DFT results

When rhombohedral Hf3SSe5 (R3, No. 146) is calculated with rSCAN, the calculated energy gap is 0.90 eV.
When the (0001) surface plane of hexagonal Au2InGa2 (P63/mmc, No. 194) (12.8 Å thick film) is calculated with SevenNet-l3i5 (machine-learned potential), the γ_surf is 0.58 J/m².
We ran GGA-PBE on the (11-20) surface plane of rhombohedral ordered In0.2Al0.8P0.6As0.4 (R3m, No. 160) (8.0 Å thick film) and found that its CBM depth below vacuum is 4.16 eV.
We ran GGA-PBEsol on GeSiCSn (P3m1) and found that its electronic density of states near the Fermi level (within about 0.4 eV) is 0.098 states/eV per atom.
When the (010) surface plane of monoclinic Si2GeN4 (P21/m, No. 11) (4.5 Å thick film) is calculated with MACE-MPA-0 (machine-learned potential), the γ_surf is 2.26 J/m².
We ran rSCAN on a neutral interstitial oxygen atom (O_i) in trigonal NiCo2Si6 (P-3m1, No. 164) (36-atom supercell, referenced to the pure elements) (remark: doubtful: it includes the strain energy of another functional's geometry) and found that its formation energy E_f is -0.49 eV.
When the (11-20) surface plane of rhombohedral NaMoO2 (R-3m, No. 166) (7.1 Å thick film) is calculated with r²SCAN, the γ_surf is 1.26 J/m².
We ran r²SCAN on the (010) surface plane of orthorhombic rubidium aluminate (Pna21, No. 33) (11.9 Å thick film) and found that its CBM depth below vacuum is 1.36 eV.
We ran LDA on SiO2 (C2221) and found that its unit-cell edge length a is 4.912 Å, its unit-cell parameter b is 8.848 Å, its c is 8.141 Å, its density ρ is 2.256 g/cm^3, its mean nearest-neighbor separation is 1.607 Å and its shortest interatomic distance is 1.602 Å. When it is measured, a = 5.034, b = 8.755, c = 8.212 Å (diffraction, on the paper's own axes) and the density is 2.26 g/cm³ (α-tridymite).
When the (001) surface plane of orthorhombic Ta2TiC3 (Immm, No. 71) (9.3 Å thick film) is calculated with PET-MAD-S 1.6 (machine-learned potential), the γ_surf is 3.87 J/m².
We ran PBE+D3(BJ) on a 2D slab of 1T-iridium ditelluride (3 monolayers) and found that its energy of cleavage is 1.11 J/m².
We ran LDA on the (001) surface of AgO4I (I41/a) (8.8 Å film) and found that its calculated energy gap is 0.00 eV. In the lab, bulk AgO4I (I41/a) shows a band gap of 1.69 eV (direct).
When neutral interstitial chlorine (Cl_i) in cubic Li6ZnCl8 (Fm-3m, No. 225) (30 atoms/cell) is calculated with PBE0@PBE, the calculated ε(lowest unoccupied) − ε(highest occupied) is 2.361 eV, the net spin magnetisation per cell is 1 μB and the maximum local spin moment is 0.259 μB.
We ran GGA-PBE on the (11-20) surface plane of trigonal PtNiAl3 (P3m1, No. 156) (4.2 Å thick film) and found that its γ_surf is 1.51 J/m².
When a neutral lithium-on-indium antisite defect (Li_In) in cubic Li2AgIn (F-43m, No. 216) (32-atom supercell, referenced to the pure elements) is calculated with GGA-PBEsol, the formation energy E_f is 0.78 eV.
When silicon at the gallium position (Si_Ga) in orthorhombic ordered LiGa0.5Al0.5O2 (C2221, No. 20) (sublattice concentration 1/4) is calculated with r²SCAN, the calculated widest gap in the density of states around EF is 4.373 eV and the calculated ε(lowest unoccupied) − ε(highest occupied) is 0.000 eV.
When a (110)-oriented film of tin(IV) oxide (about 7 Å thick, with hafnium in place of the outermost tin) is calculated with TPSS, the CBM depth below vacuum is 4.19 eV.
We ran GW (G₀W₀@PBE) on tetragonal ordered K0.5Na0.5AlTe2 (I422, No. 97) and found that its calculated energy gap is 2.43 eV.
When the (010) surface plane of monoclinic Mg2ZnO3 (C2/m, No. 12) (4.5 Å thick film) is calculated with GGA-PBE, the CBM depth below vacuum is 4.02 eV.
When rhombohedral ordered In0.4Ga0.2Al0.4As (R3m, No. 160) is calculated with GGA-PBE (remark: doubtful: the gap is so narrow that the bands may be crossed or inverted), the calculated minimum direct energy gap is 0.026 eV.
When the (010) surface plane of monoclinic ordered In0.2Ga0.8P (Cm, No. 8) (5.8 Å thick film) is calculated with GGA-PBEsol, the γ_surf is 0.87 J/m².
We ran HSE06 on In4GaNAs4 (Imm2) (remark: doubtful: the step to a band edge, which was taken from another method's bands, may not hold here) and found that its calculated energy gap is 0.00 eV.
When tellurium at the selenium position (Te_Se) in monoclinic Cu3Se2 (Cm, No. 8) (sublattice concentration 1/12) is calculated with GGA-PBE, the substitutional energy is 0.28 eV.
We ran HSE06 on the (11-20) surface plane of rhombohedral ordered Ga0.2Al0.8P (R3m, No. 160) (3.9 Å thick film) and found that its ionization potential is 6.45 eV.
When triclinic Cd8ZnHg3S2Se10 (P1, No. 1) is calculated with PET-OMat-S+D3(BJ) (machine-learned potential), the G_VRH is 14.52 GPa, the Hill Young's modulus EH is 39.79 GPa, the maximum zone-centre vibrational frequency of the computational cell is 271.6 cm^-1, the enthalpy of mixing ΔH_mix from the Cm end members Cd4Hg2SSe5 and Cd4Zn2SSe5 is -0.542 meV per atom, the Voigt-Reuss-Hill Poisson ratio ν_VRH is 0.370 and the longitudinal wave speed cL in a polycrystal is 3.415 km/s.
We ran SevenNet-l3i5+D3(BJ) (machine-learned potential) on the (001) surface plane of monoclinic zirconium(IV) oxide (10.4 Å thick film) and found that its γ_surf is 1.60 J/m². Experiment gives ZrO2 (monoclinic, P21/c) a mean surface energy of 3.4 J/m² (surface enthalpy, anhydrous surface, averaged over facets, calorimetry on nanoparticles).
We ran HSE06 on the (100) surface plane of orthorhombic ordered Si0.5Sn0.5 (Pmma, No. 51) (4.1-Å-thick slab passivated with hydrogen) and found that its CBM depth below vacuum is 2.79 eV.
When the (110) surface of ZnO (F-43m) (11.5 Å film) is calculated with GGA-PBE, the γ_surf is 0.88 J/m².
We ran GGA-PBEsol on the (11-20) surface of InAlNSb (P3m1) (5.8 Å film) and found that its electron work function is 4.77 eV.
When monoclinic InGaAlN3 (Cm, No. 8) is calculated with LAK, the electron effective mass is 0.20 m_e.
When triclinic SnPbSi10Ge12 (P1, No. 1) is calculated with GGA-PBE, the calculated widest gap in the density of states around EF is 0.385 eV and the calculated ε(lowest unoccupied) − ε(highest occupied) is 0.385 eV.
We ran GGA-PBE on germanium at the antimony position (Ge_Sb) in a sheet of ScSbSTe2 (Ge doping level: 14.3%) (remark: doubtful) and found that its electron work function is 4.67 eV.